## tetragonal Ca<sub>2</sub>Mn<sub>3</sub>CuGe<sub>4</sub> (space group P-4m2)
r2SCAN results
atomic volume: 18.5 Å^3/atom

## gamma-Co<sub>2</sub>Zn<sub>11</sub>
r2SCAN results
atomic volume: 13.3 Å^3/atom
experiment: volume = 13.86 Å³/atom (296 K, diffraction)

## tetragonal Ti<sub>2</sub>MnPd (space group P4/mmm)
r2SCAN results
atomic volume: 14.2 Å^3/atom

## rhombohedral Sc<sub>2</sub>Ru<sub>3</sub>Zn (space group R-3m)
r2SCAN results
atomic volume: 16.2 Å^3/atom

## orthorhombic La<sub>3</sub>HfSe<sub>6</sub> (space group Pnnm)
r2SCAN+rVV10 results
atomic volume: 26.1 Å^3/atom

## hexagonal PuAgGa (space group P-6m2)
r2SCAN results
atomic volume: 20.6 Å^3/atom

## Cu6AgIn (space group P-6m2)
r2SCAN results
atomic volume: 13.4 Å^3/atom

## tetragonal TlHgI (space group P4/nmm)
r2SCAN+rVV10 results
atomic volume: 34.6 Å^3/atom